Calculated properties

MgCl2 (#63) was studied in PBE+D3(BJ), where its lowest optical phonon frequency at Γ (imaginary shown as negative) equals 74.35 cm^-1, its ⟨ε∞⟩ equals 2.677 and its static refractive index n(0) averaged over directions equals 1.636. As measured, MgCl2 (R-3m) has a refractive index of 1.59 (298 K).
3R-CuRhO2 (biaxially strained by +3% in the (0001) plane) was studied in GGA-PBEsol, where its strain energy equals 12.78 meV per atom and its half-trace of the in-plane stress tensor (compression negative) equals 6.073 GPa.
BaNi2AsBi (I4mm) was studied in GGA-PBEsol, where its density ρ equals 8.255 g/cc, its mean distance to the closest neighbouring atom equals 2.600 Å, its lattice parameter a equals 4.313 Å, its length of lattice vector c equals 11.65 Å and its average distance from the Bi site to its 4 nearest neighbors equals 2.587 Å.
A two-dimensional structure of SnSb2Se2Te2 (uniaxial Δa/a0 = +1.6%, with a the shortest lattice vector) was studied in RPBE (remark: doubtful), where its electron affinity (EA) equals 4.4 eV.
Within r²SCAN, Pu2C3-type La2C3 is found to have a lattice parameter a of 8.828 Å, a density ρ of 6.059 g/cc and a mean distance to the closest neighbouring atom of 1.875 Å. When it is measured, a = 8.817 Å (diffraction) and the density is 6.08 g/cm³.
Within RPBE, NaYO2 (#141) (remark: without LO-TO splitting) is found to have an ω_max(Γ) of 397 cm^-1.
RuIrNiAl3 (#99) was studied in MACE-MPA-0 (machine-learned potential), where its volume per atom equals 13 Å³/atom.
B2 LiCl was studied in r²SCAN, where its ΔE relative to the B1 phase equals 304.2 meV per atom.
Within r²SCAN+D3(BJ), LiSb2 (#63) (biaxially strained by +0.75% in the (100) plane) is found to have a N(E) within ~0.2 eV of EF of 0.314 states/eV per atom.
ZrSiC2 (#186) (biaxially strained by +1.5% in the (0001) plane) was studied in GGA-PBE, where its hole effective mass (harmonic mean over directions) equals 0.855 m0, its strain energy equals 5.560 meV per atom and its half-trace of the in-plane stress tensor (compression negative) equals 4.358 GPa.
Tl4C2TeSe (#160) was studied in PET-OMAD-S (machine-learned potential) (remark: without LO-TO splitting), where its ω_max(Γ) equals 457 cm^-1.
Within GGA-PBEsol, hexagonal CsMgCl3 (uniaxially strained by -0.75% along [0001]) is found to have an effective mass of electrons of 0.37 m0.